Calculated properties

Crystal  Symmetry  System  Functional  Remark  Result  experimental value
MnTlAgTe2  F222, orthorhombic  -  r²SCAN  -  computed E_gap 1.02 eV  -
GaZnRhIr  F-43m, cubic  -  RPA@r2SCAN  doubtful: it includes the strain energy of another functional's geometry  formation energy -0.54 eV per atom  -
Co2UGe2  I4/mmm, tetragonal  +2.4% (001) biaxial strain  LDA  -  mean atomic volume 15.1 Å³ per atom  unstrained Co2UGe2 (I4/mmm): volume 15.81 Å³/atom (diffraction)
GaInPAs  P2221  -  MACE-MPA-0 (machine-learned potential)  -  E − E(Pmm2 ordering) -2.204 meV per atom  -